1. PdFe$_2$Ru in P4/mmm: MACE-MPA-0 (machine-learned potential) (remark: not the ground state) C$_{44}$ 108.2 GPa
2. WZrSe4 in P-6m2: optB88-vdW C$_{44}$ 7.28 GPa, Poisson's ratio (Voigt–Reuss–Hill average) 0.296
3. VWGe$_2$Si$_2$ in P4mm: MACE-MPA-0 (machine-learned potential) C$_{44}$ 118.5 GPa, Poisson's ratio (Voigt–Reuss–Hill average) 0.205, polycrystalline longitudinal sound velocity 6.221 km/s, v$_t$ (polycrystal) 3.788 km/s, θ$_D$^el 516.4 K
4. Hf3W3Ga2 in R32: PET-OMat-S (machine-learned potential) C$_{44}$ 68.53 GPa
5. GaAs in P6$_3$mc, lattice parameters set to InAs values: GFN1-xTB (tight binding) C$_{44}$ 20.71 GPa, Poisson's ratio (Voigt–Reuss–Hill average) 0.155, polycrystalline longitudinal sound velocity 3.628 km/s, v$_t$ (polycrystal) 2.317 km/s, θ$_D$^el 249.4 K; vs experiment: unstrained GaAs (F-43m): Poisson's ratio = 0.25, longitudinal speed of sound = 5.24 km/s, transverse speed of sound = 3.35 km/s (300 K), Debye temperature = 362 K (273.2 K, calorimetric)
6. wurtzite InSb, optimized starting from the Cmc2_1 phase: r²SCAN+SOC (remark: doubtful) C$_{44}$ 16.99 GPa, Poisson's ratio (Voigt–Reuss–Hill average) 0.290, empirical-model Hv 3.195 GPa, polycrystalline longitudinal sound velocity 3.581 km/s, v$_t$ (polycrystal) 1.948 km/s, θ$_D$^el 197.4 K; vs experiment: InSb (F-43m): Knoop hardness = 2.2 GPa, longitudinal speed of sound = 3.59 km/s (293 K), transverse speed of sound = 1.91 km/s (293 K), Debye temperature = 203 K (referred to 0 K); InSb (sphalerite, F-43m): Poisson's ratio = 0.27
7. TiMg$_4$SiO$_8$ in F$\bar{4}$3m: r²SCAN C$_{44}$ 110.0 GPa, Poisson's ratio (Voigt–Reuss–Hill average) 0.260, polycrystalline longitudinal sound velocity 9.274 km/s, v$_t$ (polycrystal) 5.279 km/s, θ$_D$^el 812.2 K
8. Ag$_3$Hg in Pm$\bar{3}$m: GGA-PBE C$_{44}$ 32.07 GPa, Poisson's ratio (Voigt–Reuss–Hill average) 0.377, polycrystalline longitudinal sound velocity 3.098 km/s, v$_t$ (polycrystal) 1.378 km/s, θ$_D$^el 173.7 K
9. W$_2$TaCN$_2$ in P3m1: MACE-MPA-0 (machine-learned potential) C$_{44}$ 82.04 GPa, Poisson's ratio (Voigt–Reuss–Hill average) 0.337, polycrystalline longitudinal sound velocity 5.475 km/s, v$_t$ (polycrystal) 2.712 km/s, θ$_D$^el 415.0 K
10. CdPbS$_2$ in R$\bar{3}$m: PET-OMAD-S (machine-learned potential) C$_{44}$ 30.75 GPa, Poisson's ratio (Voigt–Reuss–Hill average) 0.332, polycrystalline longitudinal sound velocity 3.803 km/s, v$_t$ (polycrystal) 1.909 km/s, θ$_D$^el 225.7 K
11. Mo in Im-3m: DFT-LDA C$_{44}$ 106.3 GPa, Poisson's ratio (Voigt–Reuss–Hill average) 0.310, polycrystalline longitudinal sound velocity 6.571 km/s, v$_t$ (polycrystal) 3.446 km/s, θ$_D$^el 465.3 K; vs experiment: C44 = 110 GPa (single crystal, 293 K, ultrasonic), Poisson's ratio = 0.293 (fiber), longitudinal speed of sound = 6213 m/s, or 6.213 km/s, transverse speed of sound = 3505 m/s, or 3.505 km/s (293 K), Debye temperature = 450 K (calorimetric, low-temperature limit)
12. ZrVCN in P4/mmm, on the lattice of ZrNbCN: r²SCAN (remark: doubtful) C$_{44}$ 133.8 GPa, largest on-site spin moment 1.413 μ_B, Poisson's ratio (Voigt–Reuss–Hill average) 0.184, polycrystalline longitudinal sound velocity 7.807 km/s, v$_t$ (polycrystal) 4.857 km/s, θ$_D$^el 699.9 K
13. Pt: optB88-vdW C$_{44}$ 62.13 GPa; vs experiment: C44 = 76.5 GPa (single crystal, 300 K)
14. Al$_2$ScBiO$_6$ in R3: PET-OMat-S (machine-learned potential) C$_{44}$ 80.15 GPa, Poisson's ratio (Voigt–Reuss–Hill average) 0.263, polycrystalline longitudinal sound velocity 6.665 km/s, v$_t$ (polycrystal) 3.780 km/s, θ$_D$^el 567.8 K
15. AlPO$_4$ in I$\bar{4}$: PET-OMAD-S (machine-learned potential) C$_{44}$ 19.04 GPa, Poisson's ratio (Voigt–Reuss–Hill average) 0.080, polycrystalline longitudinal sound velocity 4.774 km/s, v$_t$ (polycrystal) 3.226 km/s, θ$_D$^el 417.8 K; vs experiment: AlPO4 (α-quartz type, P3121): Poisson's ratio = 0.09 (298 K, Hill average from single-crystal constants, ultrasonic pulse), longitudinal speed of sound = 5.29 km/s (298 K, Hill average from single-crystal constants, ultrasonic pulse), transverse speed of sound = 3.55 km/s (298 K, Hill average from single-crystal constants, ultrasonic pulse), Debye temperature = 492.5 K (298 K, from elastic constants, ultrasonic pulse)
16. ordered YSc$_{0.5}$Ga$_{0.5}$N$_2$ in R$\bar{3}$m: MACE-MPA-0 (machine-learned potential) C$_{44}$ 82.52 GPa
17. SnMn$_2$CdO$_6$ in P$\bar{3}$m1: PET-OMat-S (machine-learned potential) C$_{44}$ 49.69 GPa
18. InAl$_2$Y$_3$N$_6$ in P31m: PET-OMat-S (machine-learned potential) C$_{44}$ 48.06 GPa, Poisson's ratio (Voigt–Reuss–Hill average) 0.336, polycrystalline longitudinal sound velocity 6.219 km/s, v$_t$ (polycrystal) 3.093 km/s, θ$_D$^el 416.7 K
19. ordered Cd$_{0.5}$Zn$_{0.5}$O in P$\bar{6}$m2: MACE-MPA-0 (machine-learned potential) C$_{44}$ 43.25 GPa
20. TiZr$_6$Te$_2$ in P$\bar{6}$2m: MACE-MPA-0 (machine-learned potential) C$_{44}$ 56.38 GPa, Poisson's ratio (Voigt–Reuss–Hill average) 0.332, polycrystalline longitudinal sound velocity 4.750 km/s, v$_t$ (polycrystal) 2.384 km/s, θ$_D$^el 284.6 K
21. YInN2 in R-3m, on the lattice of ScInN2: PET-OMat-S (machine-learned potential) C$_{44}$ 107.1 GPa, Poisson's ratio (Voigt–Reuss–Hill average) 0.306, polycrystalline longitudinal sound velocity 7.174 km/s, v$_t$ (polycrystal) 3.794 km/s, θ$_D$^el 547.3 K
22. FeMnMo$_2$ in P4/mmm: MACE-MPA-0 (machine-learned potential) C$_{44}$ 88.47 GPa, Poisson's ratio (Voigt–Reuss–Hill average) 0.369
23. HgZn2Te3 in P63mc: Stillinger-Weber (force field) C$_{44}$ 15.01 GPa, Poisson's ratio (Voigt–Reuss–Hill average) 0.336, polycrystalline longitudinal sound velocity 3.339 km/s, v$_t$ (polycrystal) 1.661 km/s, θ$_D$^el 178.5 K
24. ordered LuGa$_{0.5}$Al$_{0.5}$O$_3$ in R3: MACE-MPA-0 (machine-learned potential) C$_{44}$ 74.68 GPa
25. SnNiCo in P3m1: PET-OMat-S (machine-learned potential) C$_{44}$ 15.07 GPa, Poisson's ratio (Voigt–Reuss–Hill average) 0.404, polycrystalline longitudinal sound velocity 4.453 km/s, v$_t$ (polycrystal) 1.787 km/s, θ$_D$^el 251.0 K
26. rock-salt ZrN: PBE+SOC C$_{44}$ 116.5 GPa, Poisson's ratio (Voigt–Reuss–Hill average) 0.248, polycrystalline longitudinal sound velocity 7.795 km/s, v$_t$ (polycrystal) 4.515 km/s, θ$_D$^el 647.9 K; vs experiment: C44 = 138 GPa (295 K, neutron scattering), Poisson's ratio = 0.25, Debye temperature = 515 K (B1, calorimetric, computed per mole of metal atoms, not per mole of all atoms, low-temperature specific heat)
27. Pb4AlGa3Si4H4 in P3m1: MACE-MPA-0 (machine-learned potential) (remark: doubtful: it relaxed to a cell whose proportions differ from the given one's by over 8%) C$_{44}$ 21.44 GPa, Poisson's ratio (Voigt–Reuss–Hill average) 0.328, polycrystalline longitudinal sound velocity 3.250 km/s, v$_t$ (polycrystal) 1.645 km/s, θ$_D$^el 203.5 K
28. ordered ZnZr$_{0.5}$Ti$_{0.5}$O$_3$ in R3: SevenNet-0 (machine-learned potential) C$_{44}$ 36.54 GPa, Poisson's ratio (Voigt–Reuss–Hill average) 0.308, polycrystalline longitudinal sound velocity 5.344 km/s, v$_t$ (polycrystal) 2.813 km/s, θ$_D$^el 410.9 K
29. CdLi in Pm$\bar{3}$m, at a pressure of 1 GPa: r²SCAN C$_{44}$ 40.58 GPa, Poisson's ratio (Voigt–Reuss–Hill average) 0.266
30. magnesiocoulsonite (V$_2$MgO$_4$): GGA-PBEsol (remark: not the ground state) C$_{44}$ 70.88 GPa, largest on-site spin moment 1.396 μ_B, Poisson's ratio (Voigt–Reuss–Hill average) 0.369, polycrystalline longitudinal sound velocity 7.435 km/s, v$_t$ (polycrystal) 3.386 km/s, θ$_D$^el 521.1 K; vs experiment: ordered moment = 0.47 μB (for V, the component along c, at a low temperature, by neutron diffraction, on a single crystal)
31. ordered Si$_{0.5}$Ge$_{0.5}$ in P$\bar{3}$m1: PET-MAD-S 1.6 (machine-learned potential) C$_{44}$ 41.04 GPa
32. VSiC2 in P3m1: PET-MAD-S 1.6 (machine-learned potential) C$_{44}$ 91.80 GPa, Poisson's ratio (Voigt–Reuss–Hill average) 0.271, polycrystalline longitudinal sound velocity 9.661 km/s, v$_t$ (polycrystal) 5.414 km/s, θ$_D$^el 809.5 K